Calculated properties

PBE run on marcasite-type ruthenium diarsenide (Pnnm) finished: E_form = -0.38 eV atom⁻¹
PBE+D3 run on orthorhombic calcium zirconate (Pnma) finished: B_0 = 156 GPa [experiment: bulk modulus = 154 GPa (GdFeO3-type perovskite, isothermal, from high-pressure compression)]
BLYP run on arsenic(V) oxide (P212121) finished: E_form = -0.96 eV atom⁻¹ [experiment: formation enthalpy = -920.1 kJ/mol (298 K)]
r2SCAN run on copper iron selenide (P-42m) finished: E_form = -0.39 eV atom⁻¹
optB86b-vdW run on copper aluminum ditelluride (I-42d) finished: V/N = 27.6 A^3/atom
MS2 run on Ti2GeC MAX phase (P63/mmc) finished: compressional wave velocity v_p = 7.59 km s⁻¹, transverse sound velocity = 4.56 km s⁻¹, characteristic Debye temperature Θ = 636 K [experiment: Debye temperature = 625 K (211 MAX phase, calorimetric)]
BLYP run on NaLiHSiB3O8 (P21/c) finished: B_0 = 51 GPa
G0W0 from PBE run on cubic rubidium hexabromostannate, structure from r2SCAN with the rVV10 vdW correction finished: computed VBM–CBM gap = 3.19 eV
vdW-DF-cx run on rocksalt titanium nitride finished: compressional wave velocity v_p = 10.1 km s⁻¹, transverse sound velocity = 6.04 km s⁻¹, characteristic Debye temperature Θ = 941 K [experiment: longitudinal speed of sound = 9.4 km/s (Brillouin scattering), transverse speed of sound = 5.72 km/s (Brillouin scattering), Debye temperature = 636 K (rock-salt (B1))]
PBE run on Tl2Hg3S4 (C2/c) (remark: it relaxed far from the starting structure) finished: lattice parameter along the a axis = 12.115 angstrom, b lattice parameter = 6.765 angstrom, lattice constant c = 13.791 angstrom, β angle = 109.32 °
RPBE run on hcp hafnium finished: lattice parameter along the a axis = 3.233 angstrom, lattice constant c = 5.114 angstrom [experiment: a = 3.19 Å (experimental value quoted from Kittel and Donohue)]
rVV10 run on chalcopyrite CuInS2 (I-42d) finished: computed VBM–CBM gap = 0.00 eV [experiment: band gap = 1.53 eV (chalcopyrite, 300 K)]
rev-vdW-DF2 run on lutetium monosilicide (Cmcm) finished: lattice parameter along the a axis = 4.130 angstrom, b lattice parameter = 10.225 angstrom, lattice constant c = 3.743 angstrom [experiment: a = 4.15, c = 3.75 Å (on the paper's own axes)]
PBE run on δ-niobium nitride finished: V/N = 10.8 A^3/atom [experiment: volume = 10.57 Å³/atom (diffraction)]
r2SCAN run on Heusler Rh2MnSn (Fm-3m) finished: E_form = -0.60 eV atom⁻¹
CAM-B3LYP run on potassium triniobate (Cmcm), based on the r2SCAN crystal structure finished: computed minimum direct band gap = 7.39 eV